Simulation summary

* monoclinic MoPb3O6 (C2/m, #12): PBEsol harmonic mean of the directional hole effective masses 0.546 mₑ
* hexagonal GeSe (P6_3/mmc, #194): WC computed band-gap energy 0.00 eV; vs measured: GeSe (Pnma): band gap 1.08 eV (powder, optical reflectance)
* Pd5AuBi4 (Immm), at 8 GPa: AM05 density of electronic states g(E) within roughly 0.2 eV on either side of the Fermi level 0.429 states/eV per atom
* Zr3NbAl2C2 (P3m1): WC density of electronic states g(E) within roughly 0.2 eV on either side of the Fermi level 0.377 states/eV per atom
* monoclinic BiCuBaS3 (P2_1/m, #11), uniaxial [010] strain of +0.75%: r2SCAN CBM effective mass 0.42 mₑ
* rhombohedral NbLiS3 (R-3, #148): HSE06 formation energy per atom -1.08 eV/atom
* Nb3V2Te4 (Cm), on the lattice of Ta2Nb3Te4: r2SCAN (remark: doubtful: it relaxed to a cell whose proportions differ from the given one's by over 8%) density of electronic states g(E) within roughly 0.2 eV on either side of the Fermi level 0.427 states/eV per atom
* monoclinic ZnAu2Ba2 (C2/m, #12), (001) biaxial strain, ε = +0.8%: WC computed band-gap energy 0.00 eV
* alpha-Ga2O3 (R-3c, #167): r2SCAN median of the optical transition energies 10.64 eV
* tetragonal Au2Pt7Cu5W2 (I-42m, #121), constrained to the W2Cu5Pt7Ni2 lattice: r2SCAN mean nearest-neighbour (NN) spacing 2.651 angstrom, mean distance d_avg of the 12 nearest atoms from the Au site 2.692 angstrom
* elpasolite AgCs2SbCl6: M05-2X computed minimum vertical band gap 5.760 eV
* tetragonal ZnPt2Fe (P4/mmm, #123), (001) biaxial strain, ε = +2.4%: LDA total magnetic moment per atom 0.84 μ_B/atom
* tetragonal Au6TaSb (P4/mmm, #123): HSE06 (remark: without LO-TO splitting) highest-frequency Γ mode without LO–TO splitting 138 cm⁻¹
* rhombohedral Ir4Sb4TeS3 (R3, #146), constrained to the Ir4Bi4TeS3 lattice: r2SCAN harmonic mean of the directional hole effective masses 0.493 mₑ, median of the optical transition energies 3.484 eV
* Mg4Zn3CdS8 (C2): HSEsol computed minimum vertical band gap 3.538 eV
* trigonal Sc2O2Se (P-3m1, #164), constrained to the Tm2O2Se lattice: PBEsol mean nearest-neighbour (NN) spacing 2.308 angstrom, mean distance d_avg of the 4 nearest atoms from the Sc site 2.197 angstrom
* hexagonal ZnPbMgSe3 (P6_3mc, #186), P = 6 GPa: PBEsol volume 25.1 Å3/atom
* triclinic C10H6Cl2AuI4N2 (P-1, #2), under biaxial strain of -3% in the (001) plane, other dimensions fixed: HSE06+D3(BJ) density of electronic states g(E) within roughly 0.4 eV on either side of the Fermi level 0.112 states/eV per atom, energy difference ΔE with respect to the unstrained lattice 3.614 meV atom⁻¹, direction-averaged in-plane stress σ_ip (positive for tension) -1.215 GPa
* trigonal Sn2ZrTe6 (P-3m1, #164): rev-vdW-DF2 softest optical mode frequency at q = 0 (negative if unstable) 14.13 cm⁻¹
* rhombohedral PdMnS2 (R-3m, #166): r2SCAN (remark: doubtful: it relaxed to a cell whose proportions differ from the given one's by over 8%) density of electronic states g(E) within roughly 0.2 eV on either side of the Fermi level 0.399 states/eV per atom, avg. Fermi velocity v_F 3.414 10⁵ m/s, degree of spin polarisation around E_F 26.40 %, highest spin moment of any atom 3.375 μB
* trigonal In2CAt2 (P-3m1, #164): HSEsol computed band-gap energy 0.00 eV
* hexagonal Al3Fe2RhTa3 (P-62m, #189): r2SCAN compression modulus 208 GPa
* orthorhombic Sr3SiO (Pnma, #62), (001) biaxial strain, ε = -1.2%: MACE-MPA-0 (machine-learned potential) energy difference ΔE with respect to the unstrained lattice 2.267 meV atom⁻¹, direction-averaged in-plane stress σ_ip (positive for tension) -1.205 GPa
* rhombohedral Zn2HgPb2Se5 (R3m, #160): r2SCAN density ρ 6.406 g/cm^3, mean nearest-neighbour (NN) spacing 2.635 angstrom, a-axis lattice constant 4.169 angstrom, unit cell dimension c 58.92 angstrom, mean distance d_avg of the 4 nearest atoms from the Pb site 2.945 angstrom